ordered CdS₀.₅Se₀.₅ (P3m1) by PBEsol => volume 26.5 Å³/atom
ordered Al₀.₇₅Ga₀.₂₅N (Pm-3m), pressurized to 8 GPa by PBEsol => computed smallest direct gap 2.198 eV; vs lab value: Al0.75Ga0.25N (alloy, wurtzite, P63mc): band gap 5.25 eV (film, 300 K, deep-UV photoluminescence)